{"compound": "KRbAsOF₅", "space_group": "Imm2", "method": "LDA", "formation energy [eV per atom]": -2.48}
{"compound": "CaZnO₂ (calcium zinc oxide)", "space_group": "Cmcm", "method": "r2SCAN", "formation energy [eV per atom]": -2.36}
{"compound": "KTaO₃ (potassium tantalum oxide)", "space_group": "Cmmm", "measured": "KTaO3 (perovskite, Pm-3m): formation enthalpy -1408 kJ/mol (powder, calorimetry)", "method": "SevenNet-0+D3(BJ) (machine-learned potential)", "formation energy [eV per atom]": -2.74}
{"compound": "Cd3Zn2STe4", "space_group": "Cm", "method": "r2SCAN+SOC", "remark": "doubtful: it includes the strain energy of another functional's geometry", "formation energy [eV per atom]": -0.60}